MgZr11Si8 (space group P4/m, #83)
functional: PET-OMat-S (machine-learned potential)
average volume per atom: 18.7 Å³ per atom

Nb4ZrN5 (space group R-3m)
functional: DFT (LDA)
average volume per atom: 10.6 Å³ per atom

L12 PtAu3
functional: DFT (r2SCAN)
average volume per atom: 17.0 Å³ per atom

In5AlP6 (space group Cm, #8)
functional: DFT (r2SCAN)
average volume per atom: 24.7 Å³ per atom

ordered In0.75Al0.25N (space group C2/m, #12)
functional: GFN1-xTB (tight binding)
average volume per atom: 13.3 Å³ per atom

cubic GeTe (space group Fm-3m)
functional: optB88-vdW
average volume per atom: 28.5 Å³ per atom
measured: volume = 26.81 Å³/atom (diffraction)

AuSn2Sb2 (space group C222, #21), -2.25% uniaxial deformation along [100]
functional: DFT-PBEsol
average volume per atom: 25.3 Å³ per atom

Mg2CdZnSe4 (space group P4/mmm, #123), (110) biaxial strain, ε = -1.5%
functional: DFT-PBEsol
average volume per atom: 20.0 Å³ per atom

h-BN (space group P63/mmc, #194), initial structure: P63/mmc
functional: DFT (LDA)
average volume per atom: 8.7 Å³ per atom
measured: volume = 9.04 Å³/atom (diffraction)

delafossite CuInO2 (space group R-3m, #166), (10-10) biaxial strain, ε = -0.5%
functional: PET-OMat-S (machine-learned potential)
average volume per atom: 14.2 Å³ per atom
measured: unstrained CuInO2 (R-3m): volume = 13.60 Å³/atom (diffraction)

LuAlHfO5 (space group Amm2, #38), pressure: 2 GPa
functional: DFT (r2SCAN)
average volume per atom: 12.8 Å³ per atom

MgZnGa4O8 (space group F-43m, #216)
functional: MACE-MPA-0 (machine-learned potential)
average volume per atom: 10.8 Å³ per atom

MnNi4Co5 (space group P3m1), -3% uniaxial strain along [1-100]
functional: MEAM (force field)
average volume per atom: 11.0 Å³ per atom

B2 PtMn (space group Pm-3m)
functional: PET-OMat-S (machine-learned potential)
remark: not the ground state
average volume per atom: 15.2 Å³ per atom
measured: PtMn (P4/mmm): volume = 13.79 Å³/atom (diffraction)

hcp Ag, initial structure: hcp
functional: PET-OMAD-S (machine-learned potential)
average volume per atom: 16.6 Å³ per atom
measured: volume = 17.81 Å³/atom (diffraction)

ordered Hf0.5Ti0.5O2 (space group C2/m, #12)
functional: DFT-PBEsol
average volume per atom: 12.7 Å³ per atom

Ba2LaTaO6 (space group R-3, #148)
functional: DFT-PBEsol
average volume per atom: 15.9 Å³ per atom

Fe6Co (space group C2/m, #12), -1% uniaxial deformation along [001]
functional: MEAM (force field)
average volume per atom: 11.6 Å³ per atom

WReSe3Te (space group P3m1, #156), pressure: 6 GPa
functional: r2SCAN+D3(BJ)
average volume per atom: 19.8 Å³ per atom

ordered NiSi0.25Ge0.75 (space group Cm, #8), -2.4% uniaxial deformation along [100]
functional: DFT-PBEsol
average volume per atom: 12.7 Å³ per atom

W2Si3C5 (space group R3m, #160), -2% uniaxial deformation along [0001]
functional: PET-OMAD-S (machine-learned potential)
average volume per atom: 11.1 Å³ per atom

SrBiO2I (space group Cmcm, #63), (010) biaxial strain, ε = +0.5%
functional: SevenNet-0 (machine-learned potential)
average volume per atom: 24.3 Å³ per atom
measured: unstrained SrBiO2I (Cmcm): volume = 22.80 Å³/atom (diffraction)

In2O3 (space group Fdd2, #43)
functional: DFT (r2SCAN)
average volume per atom: 12.3 Å³ per atom
measured: In2O3 (R-3c): volume = 12.61 Å³/atom (diffraction)

HfSnTe4 (space group I-4, #82), (001) biaxial strain, ε = +2.4%
functional: CHGNet 0.3.0 (machine-learned potential)
average volume per atom: 42.0 Å³ per atom